We ran PET-OMat-S (machine-learned potential) on InCu6Cd (#187) and found that its shear modulus (Hill average) is 13.08 GPa, its Young's modulus (Hill average) is 37.72 GPa, its elastic constant C11 is 120.8 GPa, its elastic constant C12 is 117.2 GPa, its elastic constant C13 is 75.95 GPa and its elastic constant C33 is 190.4 GPa.

We ran MACE-MPA-0 (machine-learned potential) on Fe6MnGe6 (#71) and found that its shear modulus (Hill average) is 69.57 GPa, its Young's modulus (Hill average) is 176.2 GPa, its Poisson's ratio (Hill average) is 0.266, its longitudinal speed of sound in a polycrystal is 5.300 km/s, its transverse speed of sound in a polycrystal is 2.990 km/s and its elastic Debye temperature is 415.3 K.

When wurtzite HgSe (#186) is calculated with PET-OMat-S (machine-learned potential), the shear modulus (Hill average) is 14.06 GPa, the Young's modulus (Hill average) is 37.64 GPa, the elastic constant C11 is 58.18 GPa, the elastic constant C12 is 32.19 GPa, the elastic constant C13 is 25.08 GPa and the elastic constant C33 is 69.43 GPa. Experimentally, HgSe (F-43m) has a shear modulus of 14.8 GPa (isotropic average of measured elastic constants).

We ran PET-MAD-S 1.6 (machine-learned potential) on LuLiCl4 (#88) and found that its shear modulus (Hill average) is 10.83 GPa, its Young's modulus (Hill average) is 29.93 GPa, its elastic constant C11 is 69.83 GPa, its elastic constant C12 is 25.06 GPa, its elastic constant C13 is 28.37 GPa and its elastic constant C33 is 77.60 GPa.

When RhTlSe2 (#166) is calculated with PET-OMat-S (machine-learned potential), the shear modulus (Hill average) is 20.85 GPa, the Young's modulus (Hill average) is 54.31 GPa, the elastic constant C11 is 97.36 GPa, the elastic constant C12 is 28.22 GPa, the elastic constant C13 is 34.63 GPa and the elastic constant C33 is 46.72 GPa.

When CdSrS2O8 (#148) (on the lattice of SrMgS2O8) is calculated with r2SCAN, the shear modulus (Hill average) is 40.22 GPa, the Young's modulus (Hill average) is 105.9 GPa, the elastic constant C11 is 163.5 GPa, the elastic constant C12 is 79.60 GPa and the elastic constant C13 is 73.13 GPa.

We ran PET-OMat-S (machine-learned potential) on Fe2CoSe4 (#12) and found that its shear modulus (Hill average) is 38.05 GPa, its Young's modulus (Hill average) is 97.09 GPa, its Poisson's ratio (Hill average) is 0.276, its longitudinal speed of sound in a polycrystal is 4.167 km/s, its transverse speed of sound in a polycrystal is 2.318 km/s and its elastic Debye temperature is 303.1 K.

When Hf4MoSi3 (I4/mcm) is calculated with SevenNet-l3i5 (machine-learned potential), the shear modulus (Hill average) is 54.33 GPa, the Young's modulus (Hill average) is 145.3 GPa, the elastic constant C11 is 232.4 GPa, the elastic constant C12 is 111.4 GPa, the elastic constant C13 is 103.0 GPa and the elastic constant C33 is 237.4 GPa.

We ran PET-OMat-S (machine-learned potential) on Ru6ZrSi5 (#65) and found that its shear modulus (Hill average) is 96.50 GPa, its Young's modulus (Hill average) is 254.3 GPa, its Poisson's ratio (Hill average) is 0.318, its longitudinal speed of sound in a polycrystal is 6.465 km/s, its transverse speed of sound in a polycrystal is 3.342 km/s and its elastic Debye temperature is 468.7 K.

When Al2CaSb (#123) is calculated with SevenNet-l3i5 (machine-learned potential), the shear modulus (Hill average) is 16.92 GPa, the Young's modulus (Hill average) is 44.78 GPa, the elastic constant C11 is 69.32 GPa, the elastic constant C12 is 37.34 GPa, the elastic constant C13 is 30.75 GPa and the elastic constant C33 is 50.50 GPa.

We ran r2SCAN on HfLaSbO6 (#149) and found that its shear modulus (Hill average) is 58.06 GPa, its Young's modulus (Hill average) is 153.2 GPa, its elastic constant C11 is 267.2 GPa, its elastic constant C12 is 131.9 GPa and its elastic constant C13 is 96.36 GPa.

We ran r2SCAN on MgB2Se4 (I4/m) (on the lattice of MgB2S4) and found that its shear modulus (Hill average) is 34.77 GPa, its Young's modulus (Hill average) is 90.49 GPa, its elastic constant C11 is 104.2 GPa, its elastic constant C12 is 60.25 GPa and its elastic constant C13 is 44.16 GPa.

When PbZrSr2O6 (#12) is calculated with PBEsol, the shear modulus (Hill average) is 65.82 GPa, the Young's modulus (Hill average) is 170.9 GPa, the Poisson's ratio (Hill average) is 0.298, the longitudinal speed of sound in a polycrystal is 5.855 km/s and the transverse speed of sound in a polycrystal is 3.139 km/s.

We ran PET-OMat-S (machine-learned potential) on CoAlSe3 (#36) and found that its shear modulus (Hill average) is 33.27 GPa, its Young's modulus (Hill average) is 85.30 GPa, its Poisson's ratio (Hill average) is 0.282, its longitudinal speed of sound in a polycrystal is 4.393 km/s, its transverse speed of sound in a polycrystal is 2.421 km/s and its elastic Debye temperature is 301.6 K.

When CaSnBi2O8 (Cmmm) is calculated with PBEsol, the shear modulus (Hill average) is 59.76 GPa, the Young's modulus (Hill average) is 156.1 GPa, the Poisson's ratio (Hill average) is 0.306, the longitudinal speed of sound in a polycrystal is 5.479 km/s, the transverse speed of sound in a polycrystal is 2.895 km/s and the elastic Debye temperature is 402.9 K.

We ran PBEsol on AlGa2Mn5 (#139) (remark: not the ground state) and found that its shear modulus (Hill average) is 73.55 GPa, its Young's modulus (Hill average) is 192.9 GPa, its elastic constant C11 is 236.0 GPa, its elastic constant C12 is 122.4 GPa, its elastic constant C13 is 154.2 GPa and its elastic constant C33 is 198.6 GPa.

We ran r2SCAN on Sc8Sn4TeSe3 (R-3m) and found that its shear modulus (Hill average) is 33.85 GPa, its Young's modulus (Hill average) is 86.97 GPa, its elastic constant C11 is 99.26 GPa, its elastic constant C12 is 44.90 GPa, its elastic constant C13 is 52.29 GPa and its elastic constant C33 is 110.8 GPa.

When AlPt12Fe3 (#123) is calculated with PET-OMat-S (machine-learned potential) (remark: not the ground state), the shear modulus (Hill average) is 76.72 GPa, the Young's modulus (Hill average) is 204.9 GPa, the elastic constant C11 is 277.6 GPa, the elastic constant C12 is 170.9 GPa, the elastic constant C13 is 172.3 GPa and the elastic constant C33 is 277.8 GPa.

When GaZnSiN3 (#9) is calculated with MACE-MPA-0 (machine-learned potential), the shear modulus (Hill average) is 106.4 GPa, the Young's modulus (Hill average) is 265.9 GPa, the Poisson's ratio (Hill average) is 0.249, the longitudinal speed of sound in a polycrystal is 7.848 km/s, the transverse speed of sound in a polycrystal is 4.534 km/s and the elastic Debye temperature is 674.4 K.

We ran PET-OMat-S (machine-learned potential) on ZrAg4Te4 (#121) and found that its shear modulus (Hill average) is 14.03 GPa, its Young's modulus (Hill average) is 36.93 GPa, its elastic constant C11 is 48.99 GPa, its elastic constant C12 is 23.30 GPa, its elastic constant C13 is 26.81 GPa and its elastic constant C33 is 50.27 GPa.

We ran PET-OMAD-S (machine-learned potential) on AgSbSeS (R3m) and found that its shear modulus (Hill average) is 21.04 GPa, its Young's modulus (Hill average) is 57.29 GPa, its elastic constant C11 is 107.5 GPa, its elastic constant C12 is 57.78 GPa, its elastic constant C13 is 56.10 GPa and its elastic constant C33 is 77.65 GPa.

We ran SevenNet-l3i5 (machine-learned potential) on RuNi4Al5 (P4/mmm) and found that its shear modulus (Hill average) is 47.24 GPa, its Young's modulus (Hill average) is 129.2 GPa, its elastic constant C11 is 201.0 GPa, its elastic constant C12 is 145.9 GPa, its elastic constant C13 is 139.3 GPa and its elastic constant C33 is 210.3 GPa.

When Sc2O3 (#194) (on the lattice of Ga2O3) is calculated with MACE-MPA-0+D3(BJ) (machine-learned potential), the shear modulus (Hill average) is 63.97 GPa, the Young's modulus (Hill average) is 179.4 GPa, the elastic constant C11 is 439.0 GPa, the elastic constant C12 is 365.9 GPa, the elastic constant C13 is 194.3 GPa and the elastic constant C33 is 413.0 GPa. Measurements on unstrained Sc2O3 (Ia-3) find a Young's modulus of 225 GPa (ceramic). Measurements on unstrained Sc2O3 (cubic, Ia-3) find a shear modulus of 90 GPa (293 K).

We ran SevenNet-0 (machine-learned potential) on Li2Ga2Se3Te (C2) (on the lattice of Li2Ga2S3Te) and found that its shear modulus (Hill average) is 10.41 GPa, its Young's modulus (Hill average) is 29.32 GPa, its Poisson's ratio (Hill average) is 0.409, its longitudinal speed of sound in a polycrystal is 3.765 km/s, its transverse speed of sound in a polycrystal is 1.481 km/s and its elastic Debye temperature is 176.6 K.

We ran WC on wurtzite CdTe (#186) and found that its shear modulus (Hill average) is 13.90 GPa, its Young's modulus (Hill average) is 37.57 GPa, its elastic constant C11 is 61.60 GPa, its elastic constant C12 is 34.86 GPa and its elastic constant C13 is 28.48 GPa. When CdTe (F-43m) is measured, the shear modulus is 14.2 GPa. When CdTe (zincblende, F-43m) is measured, the Young's modulus is 37 GPa.

We ran MACE-MPA-0 (machine-learned potential) on PuSi (#62) and found that its shear modulus (Hill average) is 26.51 GPa, its Young's modulus (Hill average) is 72.09 GPa, its Poisson's ratio (Hill average) is 0.360, its longitudinal speed of sound in a polycrystal is 3.426 km/s, its transverse speed of sound in a polycrystal is 1.603 km/s and its elastic Debye temperature is 192.1 K.

When CuPtK5O2 (#123) (on the lattice of K5PtAuO2) is calculated with MACE-MPA-0 (machine-learned potential), the shear modulus (Hill average) is 11.31 GPa, the Young's modulus (Hill average) is 28.59 GPa, the elastic constant C11 is 35.19 GPa, the elastic constant C12 is 6.73 GPa, the elastic constant C13 is 10.15 GPa and the elastic constant C33 is 65.43 GPa.

We ran PET-OMat-S (machine-learned potential) on Zn2NiIr2FeTa2 (#115) and found that its shear modulus (Hill average) is 61.34 GPa, its Young's modulus (Hill average) is 168.1 GPa, its elastic constant C11 is 270.7 GPa, its elastic constant C12 is 153.9 GPa, its elastic constant C13 is 216.2 GPa and its elastic constant C33 is 259.1 GPa.

When Sr2PbO2S2 (C2/m) is calculated with PBEsol, the shear modulus (Hill average) is 24.77 GPa, the Young's modulus (Hill average) is 65.21 GPa, the Poisson's ratio (Hill average) is 0.316, the longitudinal speed of sound in a polycrystal is 4.082 km/s and the transverse speed of sound in a polycrystal is 2.116 km/s.

We ran PET-OMat-S (machine-learned potential) on Ga4Ir3Fe (#229) and found that its shear modulus (Hill average) is 82.74 GPa, its Young's modulus (Hill average) is 219.1 GPa, its elastic constant C11 is 314.3 GPa, its elastic constant C12 is 153.5 GPa, its elastic constant C44 is 84.35 GPa and its Poisson's ratio (Hill average) is 0.324.

When ordered Sn3CdTe0.5Se3.5 (#139) is calculated with PET-OMAD-S (machine-learned potential), the shear modulus (Hill average) is 22.08 GPa, the Young's modulus (Hill average) is 58.37 GPa, the elastic constant C11 is 125.6 GPa, the elastic constant C12 is 18.57 GPa, the elastic constant C13 is 21.86 GPa and the elastic constant C33 is 115.4 GPa.

When PdNiMgSrSi2 (#11) is calculated with PET-OMat-S (machine-learned potential), the shear modulus (Hill average) is 40.78 GPa, the Young's modulus (Hill average) is 103.8 GPa, the highest zone-centre vibration of the computed cell is 339.3 cm⁻¹, the energy relative to the P2/m order is -0.376 meV/atom, the Poisson's ratio (Hill average) is 0.272 and the longitudinal speed of sound in a polycrystal is 5.140 km/s.